DFT results

alpha-Ge₃N₄ by DFT-PBEsol → volume 12.5 Å³/atom
NbV₂MoB₄ [Amm2] by DFT-PBEsol → formation energy -0.79 eV/atom
Ta₁₀AgAu [C2/m] by DFT-PBEsol → density of states within about 0.4 eV of the Fermi level 0.940 states/eV per atom, shear modulus (Hill average) 63.98 GPa, Young's modulus (Hill average) 174.0 GPa, highest zone-centre vibration of the computed cell 184.4 cm⁻¹, energy of mixing from Ta5Au and Ta5Ag in the Cmmm structure -1.759 meV/atom, Poisson's ratio (Hill average) 0.360
CuPd [P6̄m2] by PET-OMAD-S (machine-learned potential) → shear modulus (Hill average) 60.50 GPa, Young's modulus (Hill average) 162.7 GPa, elastic constant C11 262.8 GPa, elastic constant C12 141.4 GPa, elastic constant C13 116.7 GPa, elastic constant C33 294.5 GPa
HfWSi₂C₄ [P3m1] by HISS → calculated band gap 0.00 eV
Mg3CdPt4In4 [P-43m] by r2SCAN+rVV10+SOC → density of states within about 0.4 eV of the Fermi level 0.415 states/eV per atom, energy of mixing from MgPtIn and CdPtIn in the F-43m structure -1.758 meV/atom
ordered Ge₀.₇₅Si₀.₂₅ [P4̄m2], uniaxial [001] strain of +3%, laterally clamped by r2SCAN-L → calculated band gap 0.29 eV
Na3As [Pm-3m] by DFT-PBEsol → volume 43.9 Å³/atom [experimental value: Na3As (P63/mmc): volume 25.17 Å³/atom (diffraction)]
GaPS2Se2 [P1] by MN12-SX → calculated smallest direct gap 3.433 eV
NaZnP [P6₃/mmc] by DFT (r2SCAN) → volume 19.9 Å³/atom
KSrP [F4̄3m] by PET-OMat-S (machine-learned potential) → shear modulus (Hill average) 11.56 GPa, Young's modulus (Hill average) 30.57 GPa, elastic constant C11 55.33 GPa, elastic constant C12 15.39 GPa, elastic constant C44 7.88 GPa, Poisson's ratio (Hill average) 0.323
Mo₃Se₃S₂Te [P1], using the Hf₃Se₃S₂Te cell parameters by DFT (r2SCAN) → calculated smallest direct gap 0.598 eV
Ba2CuNiGe6 [Amm2] by MACE-MPA-0 (machine-learned potential) (remark: without LO-TO splitting) → highest zone-center phonon 193 cm-1
YCN₂F [Cmcm] by DFT (LDA) → transverse speed of sound in a polycrystal 3.631 km/s, elastic Debye temperature 540.8 K
SrIrZn [P6̄m2] by DFT-PBEsol → resistivity at 300 K 7.9 μΩ cm
ordered Ta₀.₅Nb₁.₅Ni [Amm2], -2.4% biaxial strain in (100), no Poisson relaxation by BEEF-vdW → density of states within about 0.2 eV of the Fermi level 0.803 states/eV per atom, energy relative to the unstrained cell 24.48 meV/atom, mean in-plane stress, positive in tension -10.36 GPa